Calculated properties

## monoclinic PtSnS4 (space group P2/m, monoclinic), two-dimensional crystal, 2L
PBE+D3(BJ) results
m_e*: 0.67 m₀

## monoclinic ordered Na2Si0.5Ge0.5O3 (space group Cm, monoclinic)
r²SCAN results
m_e*: 0.46 m₀

## CuAu-ordered In0.5Ga0.5P (space group P-4m2, tetragonal)
WC results
m_e*: 0.08 m₀
experimental value: In0.5Ga0.5P (alloy, F-43m): electron mass 0.092 m_e (film, optically detected cyclotron resonance)

## ilmenite SnCdO3
MS2 results
m_e*: 0.18 m₀

## monoclinic BiSb3S6 (space group Cm, monoclinic)
LDA results
m_e*: 0.25 m₀

## triclinic TaYBr7Cl (space group P1, triclinic)
LDA results
m_e*: 1.43 m₀

## Al2GaNb3N8 (space group Pm)
rev-vdW-DF2 results
m_e*: 1.03 m₀

## rhombohedral Nb2BiTaLi4O12 (space group R3, rhombohedral)
GGA-PBE results
m_e*: 2.31 m₀

## Ga5AlSbAs5 (space group P2)
LDA results
remark: doubtful: the gap is so narrow that the bands may be inverted
m_e*: 0.02 m₀

## rhombohedral ScSbSe2Te (space group R3m, rhombohedral)
PBE+D3(BJ) results
m_e*: 0.54 m₀

## rhombohedral Sb2SeTe2 (space group R3m, rhombohedral), two-dimensional crystal, 2L
PBE+D3(BJ) results
m_e*: 0.10 m₀

## monoclinic V2CdZnO7 (space group C2, monoclinic)
r²SCAN results
m_e*: 2.00 m₀